Calculated properties

compound & space group & case & theory & remark & cell volume per atom [Å³ per atom] & lab value \\
\hline
SnSi4C5 & R3m & - & GGA-PBE & - & 11.6 & - \\
SnHf$_3$ & Fm$\bar{3}$m, cubic & - & GGA-PBEsol & - & 20.8 & - \\
In$_3$Sb & Pmm2, orthorhombic & -3.6% biaxial strain parallel to (100) & PET-OMAD-S (machine-learned potential) & doubtful: it relaxed to a cell whose proportions differ from the given one's by over 8% & 25.7 & - \\
Pb5S2Se2Te & I-4m2 & - & r2SCAN meta-GGA & - & 35.0 & - \\
LaFeSi & P4/nmm & +0.5% uniaxial strain along [110] & r2SCAN meta-GGA & - & 20.1 & - \\
SnTi$_2$SrO$_6$ & P4/mmm, tetragonal & - & GGA-PBEsol & - & 11.8 & - \\
lead dioxide & P4$_2$/mnm, tetragonal & - & CHGNet 0.3.0 (machine-learned potential) & - & 16.7 & volume = 13.87 Å³/atom (diffraction) \\
Sc2InGaO6 & R3 & +3% uniaxial strain along [1-100] & PET-OMAD-S (machine-learned potential) & - & 11.5 & - \\
Fe2AlB2 & Cmmm & -1.6% biaxial strain in the (001) plane & MACE-MPA-0 (machine-learned potential) & - & 8.5 & unstrained Fe2AlB2 (Cmmm): volume = 9.28 Å³/atom (diffraction) \\
MgZnO2 & R3m & -4.5% biaxial strain in the (0001) plane & PET-MAD-S 1.6+D3(BJ) (machine-learned potential) & - & 11.0 & - \\
In4GaAlAs6 & Cm & at 3 GPa & MACE-MPA-0 (machine-learned potential) & - & 26.3 & - \\
nickel oxide & P4/nmm, tetragonal & - & rev-vdW-DF2 & - & 10.4 & NiO (Fm-3m): volume = 9.08 Å³/atom (diffraction) \\
silver selenide & Cmcm, orthorhombic & unrelaxed symmetry: Cmcm & GGA-PBEsol & - & 21.6 & Ag2Se (P212121): volume = 19.80 Å³/atom (diffraction) \\
SnNiCuIn & F$\bar{4}$3m, cubic & - & GGA-PBEsol & - & 17.1 & - \\
AlInSc$_2$N$_4$ & Pmmm, orthorhombic & - & GGA-PBE & - & 11.2 & - \\
Si2GeSn & P-4m2 & +1% biaxial strain in the (110) plane & GFN1-xTB (tight binding) & - & 25.2 & - \\